Calculated properties

crystal & space group & functional & energy of formation [eV/atom] & measured \\
\hline
Pt5Be4Cd & P4/mmm & DFT-LDA & -0.72 & - \\
A15 Mo3Si & Pm-3n & r²SCAN+rVV10 & -0.34 & formation enthalpy -125.2 kJ/mol (298 K, combustion calorimetry) \\